DFT results

We ran optB88-vdW on MgCaO$_2$ (Pmmn) and found that its V/N is 12 Å³ per atom. We ran GFN1-xTB (tight binding) on Ge2Si3C2 (R3m) (at 6 GPa) and found that its N(E) within ~0.4 eV of E$_F$ is 0.152 states/eV per atom. We ran HSE06 hybrid DFT on Y2CuZnAs2O2 (P-4m2) (+2.4% biaxial strain in the (110) plane, other dimensions held) (remark: without LO-TO splitting) and found that its highest Γ-point phonon frequency is 526 cm^-1. Experimentally, MgZnO2 (alloy, P63mc) has a band gap of 4.5 eV (film). When MgZnO$_2$ (Pmn2$_1$) (-0.8% biaxial strain in the (001) plane) is calculated with DD-r2SCANH, the computed lowest direct bandgap is 4.720 eV. When CsRbK$_2$I$_4$ (P2/m) is calculated with HSE06 hybrid DFT, the computed band-gap energy is 4.8 eV. We ran r2SCAN meta-GGA on Ga$_4$AsPSb$_2$ (I$\bar{4}$) (+1% uniaxial strain along [100]) and found that its lowest zone-centre optic mode frequency (negative when imaginary) is 71.87 cm^-1. We ran DFT-LDA on B1 aluminum nitride (+2.4% shear strain between [110] and [001]) and found that its E(ε) − E(0) is 4.690 meV per atom and its τ is 7.725 GPa. When RhCuTe4 (P2/m) (at 8 GPa) is calculated with OFR2, the computed band-gap energy is 0.0 eV. As measured, LaGaO3 (Pnma) has a band gap of 4.4 eV. We ran DSH on orthorhombic perovskite lanthanum gallate and found that its computed band-gap energy is 6.6 eV. We ran r2SCAN+D3(BJ) on YHgO$_6$I (P312) and found that its computed band-gap energy is 2.0 eV. We ran r2SCAN meta-GGA on Y$_3$In$_2$Al (P4/mmm) and found that its V/N is 25 Å³ per atom. We ran PET-MAD-S 1.6 (machine-learned potential) on Li$_3$Sc$_3$Ag$_3$Al$_2$Ga (Imm2) (+1% biaxial strain in the (001) plane) and found that its E(ε) − E(0) is 0.919 meV per atom and its ⟨σ$_∥$⟩ (tension positive) is 0.855 GPa. We ran HSE06 hybrid DFT on Pd$_5$Sn$_7$ (I4mm) and found that its lowest zone-centre optic mode frequency (negative when imaginary) is 57.13 cm^-1. When V$_5$Pd (Cmmm) is calculated with HSE06 hybrid DFT, the lowest zone-centre optic mode frequency (negative when imaginary) is 150.3 cm^-1. We ran MS1 on zinc blende magnesium selenide (-1.5% biaxial strain in the (110) plane) and found that its E(ε) − E(0) is 3.206 meV per atom and its ⟨σ$_∥$⟩ (tension positive) is -1.258 GPa. We ran HSE06 hybrid DFT on NiAu$_2$CuSn$_2$ (Immm) (+1.5% uniaxial strain along [001]) (remark: without LO-TO splitting) and found that its highest Γ-point phonon frequency is 184 cm^-1. Measurements on unstrained SrO (Fm-3m) find a band gap of 5.8 eV. We ran r2SCANh on strontia (F$\bar{4}$3m) (on the lattice of BaO) and found that its computed band-gap energy is 3.2 eV. We ran HSE06+D3(BJ) on Na$_2$IrNi (R3m) (remark: doubtful: the run may have ended in a false, metastable or unconverged electronic or spin state) and found that its lowest zone-centre optic mode frequency (negative when imaginary) is -442.2 cm^-1. When V$_2$MoN$_3$ (R32) is calculated with DFT (PBEsol), the polycrystalline longitudinal sound velocity is 9.804 km s⁻¹, the transverse sound velocity v$_t$ of the polycrystalline aggregate is 5.915 km s⁻¹ and the θ$_D$ from elastic constants is 939.9 K. When CoAu$_2$AgIn (P3m1) is calculated with TM, the total magnetic moment per atom is 0.4 μB per atom. When ScSb$_2$S$_4$Br (C2/m) is calculated with PET-MAD-S 1.6 (machine-learned potential), the lowest zone-centre optic mode frequency (negative when imaginary) is 33.89 cm^-1. We ran r2SCAN meta-GGA on Ca$_3$MgO$_4$ (Cmmm) (+0.8% uniaxial strain along [001]) and found that its E(ε) − E(0) is 0.493 meV per atom and its uniaxial stress (tension positive) is 1.548 GPa. We ran r2SCAN meta-GGA on InGaAl2N4 (R-3m) (at 10 GPa) and found that its volumetric change is -3.735 %. We ran PET-OMAD-S (machine-learned potential) on Mg$_2$Cd$_3$S$_2$Se$_3$ (R3m) and found that its second-order elastic constant C$_{44}$ is 12.86 GPa, its VRH Poisson's ratio is 0.372, its polycrystalline longitudinal sound velocity is 4.037 km s⁻¹, its transverse sound velocity v$_t$ of the polycrystalline aggregate is 1.824 km s⁻¹ and its θ$_D$ from elastic constants is 207.0 K.